formula & space group & system & functional & remark & computed band gap [eV] & measured \\
\hline
TiMn6Al3As3 & P-6m2 & - & TPSS & - & 0.00 & - \\
PbSiP2 & R3m & +1.6% biaxial strain in the (0001) plane & HSE06 hybrid DFT & - & 0.98 & - \\
rhombohedral Cu$_3$TeS$_3$Cl & R3m, #160 & - & WC & - & 0.63 & - \\
AlB2-type CaGa2 & P6/mmm & - & DFT-LDA & doubtful: it relaxed to a cell whose proportions differ from the given one's by over 8% & 0.00 & - \\
VBr$_3$ & - & 2D slab & HSE06 hybrid DFT & - & 2.30 & - \\
cubic PtIrSi & F$\bar{4}$3m, #216 & at the lattice parameters of PtNiSi & DFT (PBEsol) & - & 0.00 & - \\
tetragonal MgMnTe$_2$ & P$\bar{4}$m2, #115 & +1.2% axial strain in the [001] direction & DFT-LDA & - & 1.49 & - \\
cotunnite-type SnCl$_2$ & - & +4.5% biaxial strain parallel to (100) & GLLB-SC & - & 4.93 & unstrained SnCl2 (Pnma): band gap 3.9 eV (300 K, diffuse reflectance) \\
tetragonal CaF$_2$ & P4$_2$/mnm, #136 & - & HSE06 hybrid DFT & - & 8.84 & CaF2 (Fm-3m): optical gap 11.11 eV (single crystal, synchrotron normal-incidence reflectance) \\
monoclinic TiSe$_2$O$_6$ & P2$_1$/c, #14 & -0.8% biaxial strain parallel to (001) & DFT-LDA & - & 2.42 & - \\
tetragonal CaPt$_2$P$_2$ & I4/mmm, #139 & - & optB88-vdW & - & 0.00 & - \\
hexagonal HfSiC$_2$ & P6$_3$mc, #186 & - & PW91 & - & 1.04 & - \\
monoclinic ZnTiWO$_6$ & Cm, #8 & - & r2SCAN meta-GGA & - & 2.95 & - \\
PbSnS$_2$ & - & 2D slab, ε$_{biax}$ = -0.75% in plane & HSE06@PBE & - & 1.84 & - \\
orthorhombic VPt$_2$Si$_3$ & Pmc2$_1$, #26 & - & rev-vdW-DF2 & - & 0.00 & - \\
rhombohedral Li$_8$CeO$_6$ & R$\bar{3}$, #148 & - & mBJ & - & 2.63 & - \\
monoclinic SeS & C2, #5 & C2 site ordering, fraction of unlike pairs = 100% & PBE0 & - & 2.47 & - \\
rhombohedral Co$_3$NiSi$_4$ & R3, #146 & +2.4% axial strain in the [0001] direction & DFT-LDA & - & 0.00 & - \\
MnCoS & F-43m & - & SCAN & - & 0.00 & - \\
WSeS & P-6m2 & +2.4% biaxial strain in the (0001) plane & HSE06@PBE & - & 0.92 & WSeS (P3m1): optical gap 1.89 eV (film, 1 layer, 4 K, reflectance contrast and photoluminescence) \\
orthorhombic InNbO$_4$ & Cmmm, #65 & +2% biaxial strain parallel to (001) & MS2 & - & 2.29 & - \\
tetragonal HfGeO$_4$ & P$\bar{4}$2$_1$m, #113 & - & HSEsol & - & 4.19 & - \\
monoclinic NaBiO$_2$ & C2/c, #15 & +0.75% axial strain in the [001] direction & HSE06@PBE & - & 1.94 & - \\
WMoS2Se2 & Pm & -1.5% biaxial strain in the (001) plane & PBE0@PBE & - & 1.91 & WMoS2Se2 (alloy, P63/mmc): optical gap 1.74 eV (nanostructure, UV-Vis absorbance) \\
Mo3S5Te & - & sheet, +1% biaxial strain in its plane & DFT (PBEsol) & - & 1.56 & - \\
monoclinic TiMo$_3$N$_4$ & P2/m, #10 & - & optB88-vdW & - & 0.00 & - \\
In4PAs2Sb & Amm2 & +1.6% uniaxial strain along [010], other dimensions held & DFT (PBE) & - & 0.00 & - \\
Sc2AlGaO6 & R3 & +2.4% biaxial strain in the (0001) plane & HSE06 hybrid DFT & - & 5.99 & - \\
rhombohedral Ta$_2$Nb$_3$C$_5$ & R$\bar{3}$m, #166 & +0.5% biaxial strain parallel to (0001) & DFT (PBE) & - & 0.00 & - \\
rhombohedral SbB$_3$P$_4$ & R3m, #160 & under an applied pressure of 3 GPa & GFN1-xTB (tight binding) & - & 0.00 & - \\
zincblende AlAs & - & - & WC & - & 1.35 & band gap 2.15 eV (zinc blende, 300 K, indirect) \\
orthorhombic Zr$_2$CN & Pnma, #62 & - & r2SCAN meta-GGA & - & 0.00 & - \\